DFT results

## Ca2N2Sr (No. 164), (11-20) facet, 11.8 Å film
PBEsol results
electron affinity: 2.03 eV

## AlGa2Sb3 (No. 186), (10-10) facet, 3.7 Å film
TM results
electron affinity: 3.68 eV

## Al2CO (No. 122), (110) facet, 6.2 Å film
GAM results
electron affinity: 3.75 eV

## Ca2S4Sn (No. 55), (100) facet, 10.6 Å film
HSE06 results
electron affinity: 4.38 eV

## AsAu2RbS4 (No. 23), (001) facet, 8.6 Å film
PBEsol results
electron affinity: 4.05 eV

## Ag2BaGeS4 (No. 23), (001) facet, 4.0 Å film
HLE17 results
electron affinity: 4.25 eV

## CuF6NiSr (No. 5), (100) facet, 10.8 Å film
PBEsol results
electron affinity: 5.94 eV

## Ge3Si (No. 11), (110) facet, 10.1 Å film, hydrogen-capped
PBEsol results
electron affinity: 3.41 eV

## AuC2Cs (No. 123), (110) facet, 16.7 Å film
LDA results
electron affinity: 3.13 eV

## Pb3SnS4 (P21/m), (010) surface, 4.1 Å film
r2SCAN+rVV10 results
electron affinity: 3.09 eV

## InAl4P2As3 (Imm2), (100) surface, 4.0 Å film
r2SCAN results
electron affinity: 3.41 eV

## Bi2SSe2 (Pnma), (001) surface, 5.8 Å film
MS0 results
electron affinity: 4.33 eV

## Bi2ClS4Sc (No. 12), (010) facet, 5.9 Å film
PBEsol results
electron affinity: 4.77 eV

## Lu2MoO6 (No. 121), (101) facet, 7.7 Å film
HSE06 results
electron affinity: 2.60 eV

## HfSSe, nanosheet
r2SCAN results
electron affinity: 4.96 eV

## AsLiRb2 (No. 63), (010) facet, 16.4 Å film
rMS-RPBEl results
electron affinity: 1.92 eV

## Mo2S6Ti (No. 8), nanosheet, 1 layer
HSE06+D3(BJ) results
electron affinity: 5.94 eV

## CuAsO2 (P-1), sheet, 1 layer
LDA+U results
electron affinity: 3.06 eV

## InLaO3 (No. 194), (10-10) facet, 13.2 Å film
r2SCAN results
electron affinity: 3.07 eV

## GaHgITe, Ga-site Cd in a sheet, 1 in 9
r2SCAN+rVV10 results
remark: doubtful
electron affinity: 5.24 eV

## Sn2PtS6 (C2/m), sheet, 1 layer
r2SCAN+D3(BJ) results
electron affinity: 4.88 eV

## F6MgZn2 (No. 162), (10-10) facet, 4.4 Å film
PBEsol results
electron affinity: 3.43 eV

## Cs2I6Th, (111)-oriented film, about 14 Å thick (on the ordered crystal's own axes)
HSE12 results
electron affinity: 2.39 eV

## ScI3, Ti substituting for Sc in a sheet, 1 in 8
N12-SX results
electron affinity: 3.90 eV

## Br3CsZn (No. 12), (001) facet, 5.8 Å film
LDA results
electron affinity: 1.89 eV

## CaPb2O2Cl2 (C2/m), sheet, 1 layer
optB86b-vdW results
electron affinity: 3.13 eV

## monoclinic Cl3CsSn, (001) facet, 23.0 Å film
r2SCAN results
electron affinity: 3.01 eV
experiment: Cl3CsSn (Pm-3m): electron affinity = 3.47 eV (film, IPES aligned with DFT DOS)

## orthorhombic CsMnO4, (001) facet, 11.9 Å film
LDA results
electron affinity: 5.08 eV

## α-Rb2Te (Pnma), (010) surface, 11.0 Å film
optB88-vdW results
electron affinity: 2.05 eV
experiment: Rb2Te (phase not stated): electron affinity = 0.5 eV

## Cu2HfS4Tl2 (No. 12), (010) facet, 3.7 Å film
HSE06 results
electron affinity: 4.13 eV

## BeCdSSe (P3m1), (11-20) surface, 13.3 Å film
r2SCAN+rVV10 results
electron affinity: 3.47 eV

## cotunnite PbCl2 (Pnma), (100) surface, 7.7 Å film
TPSS results
electron affinity: 2.94 eV